Calculated properties

Task: estimate the DFT-PBEsol result for Pt3NiAl4 (R3) (+2% uniaxial strain along [1-100]).
Answer: elastic strain energy 3.506 meV/atom and longitudinal stress in uniaxial tension (+) or compression (−) 4.063 GPa

Q: What does GW (G₀W₀@PBE) give for tetragonal hafnium dioxide (under an applied pressure of 20 GPa)?
A: The calculated direct gap Eg,dir is 6.226 eV.
As measured, HfO2 (monoclinic, P21/c) at ambient pressure has a smallest direct gap of 5.61 eV (powder, 300 K, diffuse reflectance).

Task: estimate the DFT-PBE result for tetragonal Ba2BiTaO6 (P4/mmm) (remark: doubtful: it includes the strain energy of another functional's geometry).
Answer: ΔEf -2.40 eV atom⁻¹

Q: What does rev-vdW-DF2 give for monoclinic Sn2SiS4 (P2_1/c)?
A: The shortest center-to-vertex distance in the Sn coordination polyhedron is 2.720 Å and the longest Sn bond length in the first coordination shell is 2.843 Å.

Q: What does MACE-MPA-0 (machine-learned potential) give for tetragonal Sr2NbHfO6 (P4/mmm)?
A: The Voigt–Reuss–Hill shear modulus is 82.76 GPa, the E_Hill is 212.2 GPa, the Poisson's ratio from the Hill-averaged bulk and shear moduli is 0.282, the longitudinal wave velocity of the polycrystalline aggregate is 6.490 km/s, the polycrystalline shear wave velocity is 3.577 km/s and the ΘD (elastic) is 493.2 K.

Task: estimate the PET-OMat-S (machine-learned potential) result for tetragonal Pd3Au5 (P4mm).
Answer: average volume per atom 16.9 Å³/atom

Q: What does DFT-PBEsol give for rhombohedral Al2PBi (R-3m) (biaxial ε∥ = -1.2%, (0001) plane)?
A: The average volume per atom is 20.3 Å³/atom.

Task: estimate the DFT-PBEsol result for monoclinic Sc2AlGaSiO8 (Cm) (biaxial ε∥ = -1%, (010) plane) (remark: doubtful).
Answer: reciprocal of the direction-averaged inverse hole effective mass 2.339 mₑ

Q: What does rev-vdW-DF2 give for In3B5N8 (Pmm2) (remark: doubtful)?
A: The reciprocal of the direction-averaged inverse hole effective mass is 0.329 mₑ.

Task: estimate the PBE+U result for tetragonal NaBaV2O6 (P4/mmm).
Answer: unit-cell parameter a 5.484 Å and length of lattice vector c 3.902 Å

Task: estimate the PBE+D4 result for orthorhombic NaLiC2 (Imm2) (biaxial ε∥ = +2%, (010) plane) (remark: doubtful; without LO-TO splitting).
Answer: top zone-centre optical mode 1864 cm⁻¹

Task: estimate the PBE+D3(BJ) result for wurtzite cadmium selenide (P6_3mc) (biaxial ε∥ = -1.6%, (11-20) plane) (remark: without LO-TO splitting).
Answer: top zone-centre optical mode 191 cm⁻¹